When NiAs-type MoN (space group P63/mmc) (-2% uniaxial strain along [1-100]) is calculated with MACE-MPA-0 (machine-learned potential), the E$_{strain}$ is 6.826 meV/atom and the applied uniaxial stress (σ > 0 for tension) is -11.07 GPa.

When rhombohedral RbBe$_{2}$BO$_{3}$F$_{2}$ (space group R32, No. 155) is calculated with HSE06@PBE, the calculated band gap is 7.9 eV. In experiments on it, the optical gap is 8.18 eV (UV absorption edge).

When monoclinic Ta$_{3}$W$_{4}$Ag (space group Pm, No. 6) (ε_[010] = +1%, uniaxial) is calculated with DFT (PBE), the volume is 17 Å^3/atom.

When monoclinic Bi$_{2}$Sb$_{4}$Se$_{2}$Te$_{7}$ (space group Cm, No. 8) is calculated with PBE+D3(BJ), the ΔH$_{f}$ is -0.2 eV atom⁻¹.

When tetragonal PbIBr (space group P4/nmm, No. 129) is calculated with DFT (LDA), the static dielectric constant ε$_{0}$ is 32.

We ran DFT (PBEsol) on a sheet of In$_{5}$GaTe$_{4}$Se$_{2}$ (ε$_{biax}$ = +3% in plane) and found that its E$_{strain}$ is 11.23 meV/atom and its mean in-plane stress (σ$_{xx}$ + σ$_{yy}$)/2 (negative in compression) is 1.693 N/m.

When a sheet of CoRhS$_{2}$Br$_{2}$ (using the CoCrS$_{2}$Br$_{2}$ cell parameters) is calculated with revPBE, the calculated band gap is 0.0 eV.

When BaMg2P2 (space group P-3m1) (+2.25% biaxial strain in the (0001) plane, other dimensions held) is calculated with GW (G0W0 from PBEsol), the calculated minimum direct band gap is 2.592 eV.

We ran HSE06@PBE on monoclinic H$_{3}$InO$_{3}$ (space group P2$_{1}$/c, No. 14) and found that its calculated band gap is 4.6 eV. In experiments on H3InO3 (Im-3), the band gap is 5.15 eV.

We ran PET-MAD-S 1.6 (machine-learned potential) on fresnoite (Ba$_{2}$TiSi$_{2}$O$_{8}$) (-0.75% biaxial strain parallel to (100)) and found that its volume is 15 Å^3/atom. In experiments on unstrained Ba2TiSi2O8 (P4bm), the volume is 14.54 Å³/atom (diffraction).

We ran DFT (PBE) on orthorhombic ZrTa$_{7}$Si$_{8}$ (space group Pmmm, No. 47) and found that its DOS near E$_{F}$ (about ±0.4 eV) is 0.428 states/eV per atom.

When monoclinic ordered W$_{0.125}$Mo$_{0.875}$N (space group Cm, No. 8) (+1.5% biaxial strain parallel to (010)) is calculated with DFT (r2SCAN), the DOS near E$_{F}$ (about ±0.4 eV) is 0.375 states/eV per atom, the E$_{strain}$ is 10.55 meV/atom and the mean in-plane stress σ$_{∥}$ (positive = tensile) is 11.01 GPa.

We ran SevenNet-l3i5 (machine-learned potential) on Ge3Si7 (space group Cm) and found that its volume is 21 Å^3/atom.

When trigonal VSn$_{2}$S$_{6}$ (space group P$\bar{3}$m1, No. 164) (at 3 GPa) is calculated with rev-vdW-DF2, the dilatation ΔV/V is -6.995 %.

We ran DFT (r2SCAN) on monoclinic SnSi$_{5}$Ge$_{6}$ (space group Pm, No. 6) (ε_[100] = -0.8%, uniaxial) and found that its distance from silicon to the furthest atom in its first coordination sphere is 2.442 Å and its average transverse strain is 0.157 %.

We ran MACE-MPA-0 (machine-learned potential) on NbTiS3Se (space group P3m1) (remark: doubtful: it includes the strain energy of another functional's geometry) and found that its ΔH$_{f}$ is -1.0 eV atom⁻¹.

We ran r2SCAN+rVV10 on orthorhombic AlB$_{3}$N$_{2}$Sb$_{2}$ (space group Pmm2, No. 25) and found that its DOS near E$_{F}$ (about ±0.2 eV) is 0.093 states/eV per atom.

We ran DFT (r2SCAN) on rhombohedral Fe$_{2}$Co$_{4}$PbSi (space group R$\bar{3}$m, No. 166) (+1% biaxial strain parallel to (0001)) and found that its magnetic moment is 1.5 μB per atom.

When cubic Sr$_{2}$SbPO$_{6}$ (space group Fm$\bar{3}$m, No. 225) is calculated with MACE-MPA-0 (machine-learned potential), the shear modulus (VRH average) is 34.31 GPa, the polycrystalline Young's modulus (Hill) is 94.67 GPa, the elastic tensor component C$_{11}$ is 195.5 GPa, the elastic tensor component C$_{12}$ is 98.85 GPa and the elastic tensor component C$_{44}$ is 27.19 GPa.

When monoclinic MnPd (space group C2/m, No. 12) is calculated with DFT (PBEsol), the volume is 14 Å^3/atom. When MnPd (P4/mmm) is measured, the volume is 14.84 Å³/atom (diffraction).

When orthorhombic PbBi$_{2}$V$_{2}$O$_{9}$ (space group Cmc2$_{1}$, No. 36) is calculated with PBE+U, the magnetic moment is 0.0 μB per atom.

We ran DFT (PBE) on cubic HgGaAl$_{4}$Se$_{8}$ (space group F$\bar{4}$3m, No. 216) and found that its ΔH$_{f}$ is -0.7 eV atom⁻¹.

When tetragonal ordered Zr$_{0.5}$Ti$_{0.5}$N (space group P4/mmm, No. 123) (ε_[001] = +0.5%, uniaxial) is calculated with WC, the DOS near E$_{F}$ (about ±0.2 eV) is 0.430 states/eV per atom.

When rhombohedral CdPbSSe (space group R3m, No. 160) (+2% biaxial strain parallel to (10$\bar{1}$0)) is calculated with DFT (PBEsol), the volume is 24 Å^3/atom.

When monoclinic Mg$_{5}$ZnS$_{6}$ (space group C2/m, No. 12) (ε_[100] = -2%, uniaxial) is calculated with WC, the calculated band gap is 1.8 eV.

When hexagonal Y$_{3}$CCl$_{5}$ (space group P$\bar{6}$2m, No. 189) is calculated with DFT (PBE), the conduction-band effective mass is 0.45 m₀.

We ran DFT (LDA) on 3R-WS$_{2}$ (space group R3m, No. 160) and found that its B$_{0}$ is 73 GPa. In the lab, WS2 (P63/mmc) shows a bulk modulus of 61 GPa.

We ran PBE+D3(BJ) on trigonal ordered GaSe$_{0.25}$S$_{0.75}$ (space group P3m1, No. 156) (-2.4% biaxial strain parallel to (0001)) and found that its E$_{strain}$ is 11.32 meV/atom and its mean in-plane stress σ$_{∥}$ (positive = tensile) is -3.387 GPa.

When cubic Sc$_{2}$Sn$_{2}$O$_{7}$ (space group Fd$\bar{3}$m, No. 227) (at 12 GPa) is calculated with PET-OMat-S (machine-learned potential), the volume is 11 Å^3/atom.

We ran DFT (PBE) on monoclinic S (space group C2/m, No. 12) (remark: doubtful) and found that its DOS near E$_{F}$ (about ±0.2 eV) is 0.407 states/eV per atom.

We ran DFT (PBE) on delafossite CuRhO$_{2}$ and found that its calculated minimum direct band gap is 0.994 eV.

We ran DFT (PBEsol) on monoclinic ordered PtGe$_{0.25}$Si$_{0.75}$ (space group Cm, No. 8) (under +4.5% shear between [100] and [001]) and found that its average nearest-neighbor distance is 2.427 Å, its shortest Ge–neighbor distance in the first coordination shell is 2.423 Å and its distance from germanium to the furthest atom in its first coordination sphere is 2.921 Å.